Computed values

compound; space group; case; theory; remark; result; experimental value
hexagonal Pt₂SbAs; P6̄m2; -2% (0001) biaxial strain; PBEsol; doubtful: the average over energy may be far from the value at the Fermi level itself, and can even change the other way; mean density of states in a window of roughly ±0.2 eV centred on E_F 0.502 states/eV per atom; -
trigonal InGaNSb; P3m1; -; PBEsol; -; "a 3.869 Å; cell length c 6.600 Å; ρ_calc 6.218 g/cm^3; average nearest-neighbor distance 2.183 Å"; -
WReSe4; P-6m2; -; PBE; doubtful: it includes the strain energy of another functional's geometry; heat of formation -0.29 eV/atom; -
Al2PAs; R3m; -1% biaxial strain in the (0001) plane; PBE; -; theoretical minimum direct energy gap 2.199 eV; -
WSTe; -; atomically thin sheet, biaxially strained in plane by +1%; PBE; without LO-TO splitting; highest-frequency Γ mode without LO–TO splitting 378 cm^-1; -
Y3FeB7; Cmcm; -; PBE; -; mean density of states in a window of roughly ±0.4 eV centred on E_F 0.274 states/eV per atom; -
orthorhombic As₄S₄TeSe; Imm2; ε_[100] = +3%, uniaxial; PET-MAD-S 1.6+D3(BJ) (machine-learned potential); -; "strain energy E_s 4.726 meV atom⁻¹; uniaxial stress σ (positive in tension) 1.704 GPa"; -
B2PAs; Pm; -; GFN1-xTB (tight binding); -; theoretical minimum direct energy gap 1.661 eV; -
tetragonal Cd₂HfPbO₆; I4/m; -; HSE06@PBE; -; theoretical minimum direct energy gap 2.143 eV; -
cubic Hg₃Zn; Fm3̄m; -; r2SCAN; -; mean density of states in a window of roughly ±0.2 eV centred on E_F 0.263 states/eV per atom; -
AuCu3-type LaPd₃; -; (001) biaxial strain, ε_∥ = -3%, ε_⊥ = 0; LDA (VWN); -; Fermi velocity averaged over the Fermi surface 7.665 10⁵ m/s; -
hexagonal MoP; -; -; r2SCAN; -; volume 14.4 Å³ per atom; volume = 14.35 Å³/atom (diffraction)
hexagonal TaNbN₂; P6̄m2; -; PET-OMAD-S (machine-learned potential); -; volume 10.7 Å³ per atom; -
altaite (PbTe); -; -; GW (G₀W₀@PBE); -; theoretical VBM–CBM gap 0.99 eV; band gap = 0.31 eV (rock salt, 300 K)
V₂ZrTiS₈; -; atomically thin sheet; PBE; -; "mean density of states in a window of roughly ±0.2 eV centred on E_F 0.501 states/eV per atom; spin polarisation in the vicinity of the Fermi level 83.65 %; highest spin moment of any atom 0.977 μB"; -
tetragonal Sr₂MnSnO₆; P4/mmm; -; CHGNet 0.3.0 (machine-learned potential); "not the ground state; without LO-TO splitting"; highest-frequency Γ mode without LO–TO splitting 611 cm^-1; -
monoclinic W₂Ta₂Ge₃Si₅; Pm; -; SevenNet-0 (machine-learned potential); -; heat of formation -0.26 eV/atom; -
InGaSe₂; -; atomically thin sheet, same cell size and shape as InGaS₂; PBEsol; doubtful; electron affinity 3.90 eV; -
Ti3Ru8Al; R3m; -; SevenNet-0 (machine-learned potential); without LO-TO splitting; highest-frequency Γ mode without LO–TO splitting 416 cm^-1; -
monoclinic Cu₃In₂AlO₆; C2/m; +3% (001) biaxial strain; PBE; -; effective mass of electrons 0.49 m_e; -
rhombohedral KYS₂; R3̄m; pressurized to 1 GPa; r2SCAN; -; theoretical minimum direct energy gap 3.467 eV; -
rhombohedral Au₂In₃Sb; R3m; -2.25% (0001) biaxial strain; PBEsol; doubtful; strain energy E_s 5.188 meV atom⁻¹; -
rhombohedral Tb₂PtNi₆Sn₄; R3̄m; -; PBE; -; heat of formation -0.31 eV/atom; -
cubic SrTiO₃; Pm3̄m; ε_[111] = +1.5%, uniaxial; rSCAN; -; theoretical VBM–CBM gap 2.10 eV; unstrained SrTiO3 (Pm-3m): band gap = 3.2 eV (bulk)